Simulation summary

alpha-Ta2C [P-3m1] by GGA-PBE (remark: without LO-TO splitting) -> highest zone-center phonon frequency 647 cm⁻¹
tungsten monophosphide (WP) [P6̄m2], +1.5% (0001) biaxial strain by GGA-PBEsol -> lattice constant a 3.261 Å, lattice constant c 3.163 Å, density 12.25 g/cm³, mean distance to the nearest neighbour 2.459 Å, shortest distance from P to its first shell of neighbours 2.459 Å, longest distance from P to its first shell of neighbours 2.459 Å [experiment: unstrained WP (Pnma): density 12.365 g/cm³ (X-ray)]
Cd₂PI [P3m1], -2.4% (0001) biaxial strain, out-of-plane dimension fixed by HSE -> calculated band gap 0.66 eV
tungsten(IV) oxide (WO₂), ultrathin sheet by HSE06@PBE -> calculated band gap 2.25 eV
ordered Sn₀.₅Ge₁.₅SiN₄ [Pm], +2% (001) biaxial strain by HSE06@PBE -> calculated smallest direct gap 3.470 eV
ordered Hf₀.₆Zr₀.₄N [R3̄m], uniaxial [11̄00] strain of -1% by GGA-PBEsol -> density of states within about 0.2 eV of the Fermi level 0.323 states/eV per atom, energy relative to the unstrained cell 1.292 meV/atom, uniaxial stress, positive in tension -3.588 GPa
BaLaBi [I4/mmm] by GGA-PBE -> volume 40.4 Å³ per atom
Sr₃MnSi₂O₈ [C2/c] by PBE+U -> formation energy -3.22 eV per atom
TlSe-type In₀.₅Ga₀.₅Se [I4/mcm], -1.5% (110) biaxial strain by r²SCAN -> strain normal to the (110) plane 1.278 %
Chevrel-phase Mo₆PbS₈ by RPBE (remark: doubtful) -> density of states within about 0.4 eV of the Fermi level 0.476 states/eV per atom
CdHg2Zn2Te5 [Imm2], +0.75% uniaxial strain along [100] by PET-OMAD-S+D3(BJ) (machine-learned potential) (remark: without LO-TO splitting) -> highest zone-center phonon frequency 190 cm⁻¹
Ge₃Sb₂Se₃Te₃ [C2/m], +1.6% (001) biaxial strain by LDA -> volume 26.6 Å³ per atom
NaSb [P6₃/mmc] by AM05 (remark: doubtful) -> mean Fermi velocity 3.605 10⁵ m/s
Cs4RhCuC4 [P-3m1] by GGA-PBEsol -> lattice constant a 5.634 Å, lattice constant c 10.13 Å, density 4.449 g/cm³, mean distance to the nearest neighbour 2.210 Å, shortest distance from C to its first shell of neighbours 1.281 Å, longest distance from C to its first shell of neighbours 1.281 Å
ordered Ge₀.₇₅Si₀.₂₅O₂ [R3̄], uniaxial [11̄00] strain of -0.8% by GGA-PBEsol -> mean transverse strain 0.198 %
ordered SnPtS₂Te₁.₅Se₀.₅, ultrathin sheet by GGA-PBEsol (remark: doubtful) -> ionization potential 4.71 eV
Mn₃InC [Pm3̄m], FM by AM05 -> formation energy -0.03 eV per atom
CdSc₂SnO₆ [P6̄m2] by r²SCAN -> volume 13.2 Å³ per atom
NbVO₄ [Cmmm] by PET-OMat-S (machine-learned potential) -> volume 11.6 Å³ per atom
ordered CuIn₀.₅Ga₀.₅O₂ [P3̄m1], +3.38% [11̄00]/[0001] shear strain by SevenNet-l3i5 (machine-learned potential) -> lowest optical phonon at the zone centre (negative if imaginary) 45.95 cm⁻¹
Sr₂TiNbO₆ [P4/mmm], +1.2% (110) biaxial strain by GGA-PBEsol -> calculated band gap 0.00 eV
wurtzite indium monophosphide [P6₃mc], -1% (0001) biaxial strain by GGA-PBEsol (remark: without LO-TO splitting) -> highest zone-center phonon frequency 333 cm⁻¹ [experiment: unstrained InP (zinc blende (B3), F-43m): highest zone-centre phonon 306.9 cm⁻¹ (confocal micro-Raman)]
HfMoN₂ [P3m1] by PW91 -> calculated band gap 0.00 eV
MgTe [F-43m] by r2SCAN+D4 -> shear modulus (Hill average) 13.55 GPa, Young's modulus (Hill average) 36.42 GPa, elastic constant C11 49.46 GPa, elastic constant C12 33.48 GPa, elastic constant C44 19.30 GPa
Fe3Co2Pt [P-3m1], +2.25% shear strain between [11-20] and [0001] by GGA-PBEsol -> mean distance to the nearest neighbour 2.425 Å, shortest distance from Co to its first shell of neighbours 2.388 Å, longest distance from Co to its first shell of neighbours 3.037 Å
In3AlO6 [R3], +2.4% biaxial strain in the (10-10) plane, other dimensions held by GGA-PBE (remark: doubtful) -> hole mass (harmonic mean over directions) 1.655 m_e, energy relative to the unstrained cell 13.82 meV/atom
CaCuSe₂ [P4/mmm] by GGA-PBEsol -> formation energy -0.89 eV per atom
MnTe [Fm-3m] by LDA (remark: not the ground state) -> density of states within about 0.2 eV of the Fermi level 0.899 states/eV per atom, mean Fermi velocity 4.916 10⁵ m/s, spin polarisation near the Fermi level -46.29 %, largest spin moment on one atom 3.450 μB [experiment: MnTe (NiAs type, P63/mmc): ordered moment 5 μB (for Mn)]
NbMo₂ [Fmmm] by GGA-PBEsol -> density of states within about 0.2 eV of the Fermi level 0.526 states/eV per atom, mean Fermi velocity 8.007 10⁵ m/s
YInN₂ [R3̄m] by LAK -> hole mass (harmonic mean over directions) 0.474 m_e
Li₂GeWO₆ [P4/m] by GGA-PBEsol -> lowest optical phonon at the zone centre (negative if imaginary) -196.2 cm⁻¹
AlIn2GaO6 [R3] by PBE+D3 (remark: doubtful) -> hole mass (harmonic mean over directions) 1.631 m_e